| crystal | space group | system | method | remark | result | measured |
|---|---|---|---|---|---|---|
| Pb5Se3Te2 | Immm | - | MACE-MPA-0 (machine-learned potential) | - | wavenumber of the lowest-lying optical phonon at the Brillouin zone centre (negative if imaginary) -31.22 1/cm | - |
| L21 Rh2CuSn | - | - | r2SCAN+rVV10 | - | volume per atom 14 Å3/atom | volume 14.51 Å³/atom (diffraction) |
| La2Ga2O2Se3S | Pmc2_1, no. 26 | - | DFT-PBEsol | - | volume per atom 19 Å3/atom | - |
| ZrAgGa5 | P4/mmm, no. 123 | - | DFT (LDA) | - | volume per atom 17 Å3/atom | - |
| V3Cu | Cmmm, no. 65 | - | HSEsol | - | computed band gap 0.0 eV | - |
| Mg3SSeTe | Cm, no. 8 | - | HISS+SOC | - | computed minimum direct band gap 3.268 eV | - |
| ordered InGaS2.5Se0.5 | C2, no. 5 | - | DFT-HSE06 | - | computed minimum direct band gap 1.042 eV | - |
| GePb2C2Sn | P3m1 | - | DFT-r2SCAN | - | density of electronic states g(E) within roughly 0.2 eV on either side of the Fermi level 0.392 states/eV per atom | - |
| Ni2Cu3Al3 | P-62m, no. 189 | - | SCAN+rVV10 | - | density of electronic states g(E) within roughly 0.2 eV on either side of the Fermi level 0.300 states/eV per atom | - |
| ordered In0.75Al0.25As | Pm, no. 6 | - | r2SCAN+SOC | - | computed band gap 0.5 eV | - |
| RbLiZnF6 | P312, no. 149 | lattice fixed to that of RbLiHgF6 | TASK | - | density of electronic states g(E) within roughly 0.2 eV on either side of the Fermi level 1.310 states/eV per atom | - |
| Pb5S2Se3 | I4/mmm | - | CAM-B3LYP+SOC | - | computed minimum direct band gap 2.389 eV | - |
| Ba3Au2Zn2As4 | P-3m1, no. 164 | - | revPBE0 | - | volume per atom 27 Å3/atom | - |
| tricalcium dibismuthide | P-3m1, no. 164 | - | HSE12s | doubtful: it relaxed to a cell whose proportions differ from the given one's by over 8% | computed minimum direct band gap 1.036 eV | - |
| ordered In0.75Ga0.25P0.75As0.25 | Pm, no. 6 | external pressure of 4 GPa | DFT-PBEsol | - | volume per atom 23 Å3/atom | - |
| MnGaSi | I4/mmm, no. 139 | +1% equibiaxial strain in (001) | DFT-HSE06 | - | density of electronic states g(E) within roughly 0.2 eV on either side of the Fermi level 0.201 states/eV per atom; E_strain 2.886 meV/atom; mean in-plane stress σ_∥ (positive = tensile) 3.467 GPa | - |
| lithium bisulfide | Ama2, no. 40 | lattice fixed to that of LiHSe | PBE0 | - | wavenumber of the lowest-lying optical phonon at the Brillouin zone centre (negative if imaginary) 120.0 1/cm | - |
| Sr2SeS | P4/mmm | - | WC | - | volume per atom 28 Å3/atom | - |
| CaPbTi2O6 | Amm2, no. 38 | - | DFT (LDA) | doubtful: it relaxed to a cell whose proportions differ from the given one's by over 8% | formation enthalpy -3.1 eV atom⁻¹ | - |
| BaZn2Si2 | P-3m1, no. 164 | - | DFT-r2SCAN | - | volume per atom 23 Å3/atom | - |
| CuGeAsTe | R3m | - | PET-MAD-S 1.6 (machine-learned potential) | metallic, and in good metals electrons carry most of the heat; the lattice part leaves out scattering by electrons, so may be too high | κ_e at 300 K (Wiedemann–Franz, r2SCAN) 15.00 W/mK; wavenumber of the lowest-lying optical phonon at the Brillouin zone centre (negative if imaginary) 51.96 1/cm; mean κ_lat (T = 300 K) 12.35 W/mK; phonon thermal conductivity perpendicular to the c-axis at 300 K 12.90 W/mK; lattice thermal conductivity κ_L along c at 300 K 11.24 W/mK; average lattice thermal conductivity of the isotopically pure crystal at 300 K 12.79 W/mK | - |
| ordered Cs0.4Li0.6I | C2/m, no. 12 | external pressure of 6 GPa | DFT-HSE06 | - | computed minimum direct band gap 4.970 eV | - |
| Mg2ZnAs2 | P3m1, no. 156 | -2.25% equibiaxial strain in (0001) | HSE12s | - | computed minimum direct band gap 1.790 eV | - |
| ordered Sn0.5Ge0.1Si0.4 | Imm2, no. 44 | - | DFT-HSE06 | - | m_e* 0.14 mₑ | - |
| Ru7Al2 | P-3m1, no. 164 | lattice fixed to that of Fe7Al2 | PET-OMat-S (machine-learned potential) | without LO-TO splitting | highest phonon wavenumber at q = 0 (without LO–TO splitting) 472 1/cm | - |
| HfCu4Al3 | P4/mmm, no. 123 | lattice fixed to that of HfIr4Al3 | DFT-PBEsol | - | computed band gap 0.0 eV | - |
| Ca2AgIn | P4/mmm | - | DFT-PBEsol | - | wavenumber of the lowest-lying optical phonon at the Brillouin zone centre (negative if imaginary) 74.21 1/cm | - |
| diyttrium triselenide | R-3c, no. 167 | - | DFT-r2SCAN | - | static ε_r 16 | - |
| BeMg4Se5 | I-4, no. 82 | lattice fixed to that of BeCd4Se5 | DFT-PBEsol | without LO-TO splitting | highest phonon wavenumber at q = 0 (without LO–TO splitting) 416 1/cm | - |
| rock-salt barium monosulfide | Fm-3m, no. 225 | - | DFT-r2SCAN | - | volume per atom 33 Å3/atom | volume 32.58 Å³/atom (diffraction) |
| ordered Zn0.5Hg0.5S0.25Se0.5Te0.25 | Pmm2, no. 25 | - | DFT-HSE06 | - | m_e* 0.08 mₑ | - |
| Ra2ZnSO6 | Fm-3m, no. 225 | - | PET-MAD-S 1.6 (machine-learned potential) | - | volume per atom 12 Å3/atom | - |